Calculated properties

Task: estimate the HSE06@PBE result for Ba2SrSeO6 (R-3) (on the lattice of Ba2SrTeO6).
Answer: calculated band gap 3.90 eV

Q: What does DFT-r2SCAN give for a two-dimensional structure of SSeZr (remark: without LO-TO splitting)?
A: The highest zone-center phonon frequency is 323 cm-1.

Task: estimate the MEAM (force field) result for Al4CoNi3 (P4/mmm) (at p = 6 GPa).
Answer: volume 11.5 Å³/atom

Task: estimate the PET-MAD-S 1.6 (machine-learned potential) result for LuOsYZn (F-43m) (remark: without LO-TO splitting).
Answer: highest zone-center phonon frequency 180 cm-1

Q: What does PBE+D3(BJ) give for HfSTe (P3m1) ([11-20] axis strained uniaxially by +2%)?
A: The density of states within about 0.2 eV of the Fermi level is 0.191 states/eV per atom, the mean Fermi velocity is 3.682 10⁵ m/s, the energy relative to the unstrained cell is 2.602 meV/atom and the uniaxial stress, positive in tension is 1.775 GPa.

Q: What does DFT-PBE give for cubic cesium lead fluoride?
A: The volume is 23.6 Å³/atom.
Measurements on it find a volume of 21.77 Å³/atom (diffraction).

Task: estimate the MACE-MPA-0 (machine-learned potential) result for indium monotelluride (Pnnm) (remark: doubtful: it relaxed to a cell whose proportions differ from the given one's by over 8%).
Answer: volume 33.9 Å³/atom
Experiment gives InTe (Fm-3m) a volume of 29.22 Å³/atom (diffraction).

Q: What does DFT-PBEsol give for Ga4InN5 (R3m) (biaxially strained by -3% in the (0001) plane)?
A: The hole mass (harmonic mean over directions) is 0.409 m_e, the energy relative to the unstrained cell is 26.26 meV/atom and the mean in-plane stress, positive in tension is -11.92 GPa.

Q: What does DFT-r2SCAN give for InN2Sc (C2/m) (biaxially strained by -1.5% in the (001) plane)?
A: The mean electron effective mass is 0.46 m_e.

Task: estimate the MACE-MPA-0 (machine-learned potential) result for BaSrHfTiO6 (F-43m) (-0.75% biaxial strain in the (001) plane).
Answer: energy relative to the unstrained cell 1.629 meV/atom and mean in-plane stress, positive in tension -2.603 GPa

Task: estimate the PBE+D3(BJ) result for MoO2Se2Ti (P-6m2).
Answer: formation energy -1.19 eV/atom

Q: What does rev-vdW-DF2 give for a two-dimensional structure of SeTeW (uniaxial strain εxx = +2.25%, x ∥ shortest lattice vector)?
A: The energy relative to the unstrained cell is 5.146 meV/atom and the uniaxial stress, positive in tension is 2.104 N/m.

Q: What does DFT-r2SCAN give for GePd4Si3 (Pm) (biaxially strained by -3% in the (010) plane)?
A: The volume is 14.8 Å³/atom.

Q: What does r²SCAN+SOC give for As4Si3 (P-43m)?
A: The calculated band gap is 0.66 eV.

Q: What does DFT-PBEsol give for HfO8Ti2Zr (P-4m2) (biaxially strained by -1.6% in the (110) plane)?
A: The strain normal to the (110) plane is 1.906 %.

Task: estimate the DFT (LDA) result for C2NbTa (P-6m2) (biaxially strained by -2.4% in the (0001) plane).
Answer: density of states within about 0.2 eV of the Fermi level 0.722 states/eV per atom, mean Fermi velocity 3.792 10⁵ m/s, energy relative to the unstrained cell 27.13 meV/atom and mean in-plane stress, positive in tension -16.75 GPa